DFT results

crystal, symmetry, theory, energy of formation [eV/atom], measured
InSnBSe₅, "P3, No. 143", r2SCAN+rVV10, -0.40, -
Y₂C₃Sb, "P1̄, No. 2", r2SCAN+rVV10, -0.60, -
ScRh₃O₆, "R3, No. 146", r2SCAN, -1.61, -
Zn4HfN4, P1, r2SCAN, -0.47, -
InC₂, "P3̄, No. 147", r2SCAN+rVV10, 0.04, -
Mo₈O₂₁, "C2, No. 5", r2SCAN+U, -1.88, -
CoFe3Te4, P2/m, r2SCAN, 0.03, -
BaSnSb2S6, P21/m, r2SCAN, -0.73, -
SnNb₂O₇, "C2/c, No. 15", r2SCAN+rVV10, -2.63, -
strontium hexaaluminate (SrAl₁₂O₁₉), -, r2SCAN, -3.32, -
Al₂HfTe₅, "Pnma, No. 62", r2SCAN+rVV10, -0.67, -
CaSbAs2, P-1, r2SCAN+rVV10, -0.62, -
In₂AlAsP₂, "P1, No. 1", r2SCAN+rVV10, -0.46, -
TaCo₂Zn, "Fm3̄m, No. 225", r2SCAN, -0.22, -
Al₂SnSi₂, "Pmma, No. 51", r2SCAN, 0.08, -
Ba₂CuO₂(BO₃), "C2/m, No. 12", r2SCAN, -2.39, -
Y2Ti2O7, P21, r2SCAN, -3.65, "Y2Ti2O7 (Fd-3m): formation enthalpy = -3870 kJ/mol (powder, 298.15 K, oxide melt solution calorimetry)"
Co₃Ge, "P4/mmm, No. 123", r2SCAN, 0.00, -
YCu5O4, P2/c, r2SCAN+rVV10, -1.31, -
HgI2, P-3m1, r2SCAN+rVV10, -0.29, "HgI2 (red α, tetragonal, P42/nmc): formation enthalpy = -105.4 kJ/mol"
RbCeHgO₃, "C2/m, No. 12", r2SCAN, -2.22, -
TaPt₂B, "P1̄, No. 2", r2SCAN, -0.60, -
CaCdVO₃Te, "P1, No. 1", r2SCAN, -2.21, -
Ca₃Mg₂As₂S₂, "P2₁/m, No. 11", r2SCAN, -1.70, -